First-principles data

[r2SCAN+rVV10] C₁₆H₁₅AgN₄O₃S [#2]: conduction-band density-of-states effective mass = 2.8 m0, N_c at 300 K = 1.2e+20 per cm³, energy difference between the first and second conduction bands = 0.24 eV, m_h* = 9.3 m0, m_dh* = 6.7 m0, effective density of states for holes at T = 300 K = 4.4e+20 per cm³
[DFT (r2SCAN)] BaNa₂Si₂O₆ [#4]: stiffness matrix element C11 = 91.1 GPa, stiffness matrix element C12 = 28.7 GPa, stiffness matrix element C13 = 46.2 GPa, stiffness matrix element C22 = 118 GPa, stiffness matrix element C23 = 50.6 GPa, stiffness matrix element C33 = 114 GPa
[DFT (r2SCAN)] InAu₂Mg [#10]: magnitude of the In quadrupole coupling constant = 120 MHz, highest In NQR frequency = 20.1 MHz
[DFT (r2SCAN)] RbCdN₃O₆ [#146]: E_f = -0.71 eV per atom
[r2SCAN+rVV10] Ga₂Te₂Se [#44]: average volume per atom = 29.3 Å^3/atom
[DFT (r2SCAN)] GaCoTh [#189]: magnitude of the Ga quadrupole coupling constant = 23.5 MHz, highest Ga NQR frequency = 11.9 MHz
[DFT (r2SCAN)] Ga₂ZnAu₂ [#194]: distance between the nearest gold and gallium atoms = 2.58 Å, distance between the nearest gold and zinc atoms = 2.71 Å
[DFT (r2SCAN)] V2PtN [R-3m]: imaginary part of the dielectric constant due to interband transitions at 3 eV = 17, imaginary part of the dielectric constant due to interband transitions at 5 eV = 9.1
[DFT (r2SCAN)] PtCrO4 [I41md]: distance between the nearest chromium and oxygen atoms = 1.91 Å, distance between the nearest platinum and oxygen atoms = 1.96 Å
[DFT (r2SCAN)] Rh₃FeZr₄ [#123]: distance between the nearest zirconium and iron atoms = 2.79 Å, distance between the nearest zirconium and rhodium atoms = 2.80 Å
[DFT (r2SCAN)] Al₄CoNd [#51]: shear modulus = 72.0 GPa, Young modulus = 174 GPa, lateral contraction ratio ν = 0.20, crystallographic density D_x = 4.91 g/cm3, modulus of hydrostatic compression = 97.2 GPa, A^U = 0.25
[r2SCAN+rVV10] Ru(NH3)4(HSO3)2 [P21/c]: average volume per atom = 8.2 Å^3/atom; vs experiment: volume = 8.57 Å³/atom (diffraction)